Calculated properties

Calculations on NbF$_{5}$ (niobium pentafluoride) (space group P4/n) (at 4.5 GPa) with PET-OMAD-S+D3(BJ) (machine-learned potential) yield a cell volume per atom of 12 Å3/atom. Experimentally, NbF5 (C2/m) at ambient pressure has a volume of 14.72 Å³/atom (diffraction).